According to r²SCAN+rVV10, a random substitutional alloy of Ge0.893Sn0.107S (Pnma) has a formation enthalpy of -0.30 eV atom⁻¹. According to r²SCAN+rVV10, a random alloy of Cd0.886Mg0.114Te (F-43m) has a formation enthalpy of -0.57 eV atom⁻¹. According to r2SCAN, a random substitutional alloy of Sc0.5Ti0.5Pd2In (Fm-3m) has a formation enthalpy of -0.75 eV atom⁻¹. At the r2SCAN level, a random substitutional alloy of Zr5Pt2.25Sb0.75 (P6_3/mcm) shows a formation enthalpy of -0.85 eV atom⁻¹. According to r²SCAN+rVV10, NbTe4 (niobium tetratelluride) (P4/mcc) has a formation enthalpy of -0.37 eV atom⁻¹. At the r2SCAN level, a random alloy of Y0.233Sr0.767Si (Cmcm) shows a formation enthalpy of -0.57 eV atom⁻¹. Experimentally, CrF5 (Pbcm) has a formation enthalpy of -1244 kJ/mol, or -2.149 eV per atom (give or take 0.021, at 298 K, from gas-phase and heterogeneous equilibria). At the r²SCAN+U+rVV10 level, CrF5 (chromium(V) fluoride) (Pbcm) shows a formation enthalpy of -2.29 eV atom⁻¹. According to r²SCAN+rVV10, Ti3SbS8 (R-3m) has a formation enthalpy of -1.16 eV atom⁻¹. According to r2SCAN, a random substitutional alloy of Ir0.746Al0.254 (Fm-3m) has a formation enthalpy of -0.36 eV atom⁻¹. At the r²SCAN+U level, a random substitutional alloy of Mg0.5Mn0.5V2O4 (I4_1/a) shows a formation enthalpy of -2.56 eV atom⁻¹. At the r2SCAN level, BiInO3 (Pna21) shows a formation enthalpy of -1.54 eV atom⁻¹. At the r²SCAN+rVV10 level, KFr2I3 (P-3m1) shows a formation enthalpy of -1.68 eV atom⁻¹. At the r2SCAN level, a random alloy of Ca0.369Sr0.631O (Fm-3m) shows a formation enthalpy of -3.04 eV atom⁻¹. According to r²SCAN+U, a random substitutional alloy of GdV0.875Al0.125O3 (Pnma) has a formation enthalpy of -3.28 eV atom⁻¹. At the r2SCAN level, a random alloy of Ga0.625Mo0.375P (F-43m) (remark: The cell didn't keep the structure that is given, since its atoms lie 0.36 Å (rms) from their sites, so its values are those of a distorted form) shows a formation enthalpy of -0.21 eV atom⁻¹. According to r²SCAN+U, a random substitutional alloy of Ni0.25Mn0.75O (Fm-3m) has a formation enthalpy of -1.78 eV atom⁻¹. According to r2SCAN, a random substitutional alloy of Mg0.625Cu0.375WO4 (P2/c) has a formation enthalpy of -2.32 eV atom⁻¹. According to r²SCAN+rVV10, a random substitutional alloy of Cu2HgSnTe0.4S3.6 (I-42m) has a formation enthalpy of -0.35 eV atom⁻¹. According to r²SCAN+rVV10, RbCl5 (Cm) has a formation enthalpy of -0.90 eV atom⁻¹. According to r2SCAN, a random substitutional alloy of CuAl0.375In0.625S2 (I-42d) has a formation enthalpy of -0.76 eV atom⁻¹. According to r²SCAN+rVV10, a random substitutional alloy of Sb1.5Bi0.5Se3 (Pnma) has a formation enthalpy of -0.32 eV atom⁻¹. At the r2SCAN level, a random substitutional alloy of Ga1.25Sc0.75O3 (C2/m) shows a formation enthalpy of -2.67 eV atom⁻¹. According to r²SCAN+rVV10, HgAgSI (Pmma) has a formation enthalpy of -0.27 eV atom⁻¹. According to r2SCAN, a random substitutional alloy of Ca2Ga1.786Al0.214O5 (Ima2) has a formation enthalpy of -2.71 eV atom⁻¹. According to r²SCAN+rVV10, a random substitutional alloy of HgS0.738Te0.262 (P3_221) has a formation enthalpy of -0.20 eV atom⁻¹. At the r2SCAN level, Li2Mg2P3O9N (P213) shows a formation enthalpy of -2.52 eV atom⁻¹. At the r2SCAN level, a random substitutional alloy of Zr5Pt1.5Sb1.5 (P6_3/mcm) shows a formation enthalpy of -0.82 eV atom⁻¹. According to r2SCAN, pucherite (bismuth orthovanadate) has a formation enthalpy of -2.11 eV atom⁻¹. According to r2SCAN, a random substitutional alloy of Mn0.25Ta0.75CoGe (Pnma) has a formation enthalpy of -0.29 eV atom⁻¹. According to r2SCAN, a random alloy of Cu2Zn0.5Mn0.5SiS4 (Pmn21) has a formation enthalpy of -0.69 eV atom⁻¹. At the r2SCAN level, a random substitutional alloy of Al3.5Ir0.5C3 (R-3m) shows a formation enthalpy of -0.01 eV atom⁻¹. At the r²SCAN+rVV10 level, a random alloy of Ti0.359Zr0.641S2 (P-3m1) shows a formation enthalpy of -1.68 eV atom⁻¹.